1. Fe1 Mn1 Si8 (Cmmm): AM05 net magnetic moment 0.00 μB/atom
2. Ge1 Hf4 Si3 (Pm), on the lattice of Pt4Si3Ge: DFT-r2SCAN mean distance to the nearest neighbour 2.467 Å, mean distance from the Hf site to its 10 nearest neighbours 2.801 Å
3. S5 Te3 Ti1 W3 (P3m1): rVV10 elastic constant C33 58.72 GPa, elastic constant C44 12.28 GPa, Poisson's ratio (Hill average) 0.267
4. Ca3Cu2Zn2P4 (P-3m1), -4.5% uniaxial strain along [0001], other dimensions held: DFT-r2SCAN lowest optical phonon at the zone centre (negative if imaginary) 64.61 cm⁻¹
5. Al2 Pt3 Sr1 (P6/mmm): PET-MAD-S 1.6 (machine-learned potential) formation energy -1.11 eV/atom
6. Hf4NbWAl6 (C2/m): PET-OMat-S (machine-learned potential) (remark: without LO-TO splitting) highest zone-center phonon frequency 308 cm-1
7. Al2 Ca1 Pd4 Y1 (P-6m2): DFT-PBEsol volume 18.6 Å³/atom
8. CaIrO3-type magnesium metagermanate, +1.5% uniaxial strain along [010]: DFT-HSE06 computed band gap 4.64 eV; vs experiment: unstrained MgGeO3 (Pbca): optical gap = 5.68 eV (polycrystal, 295 K, diffuse reflectance)
9. strontium pyroniobate (Sr2Nb2O7) (C2/m): DFT-HSE06 formation energy -2.99 eV/atom
10. CuBiO2 (C2/m): PBEsol0 computed band gap 2.81 eV
11. CdO (Fm-3m), -0.8% uniaxial strain along [001]: PET-OMat-S (machine-learned potential) lowest optical phonon at the zone centre (negative if imaginary) 223.6 cm⁻¹
12. Mg2NiCu (P4/mmm): rMS-RPBEl formation energy -0.08 eV/atom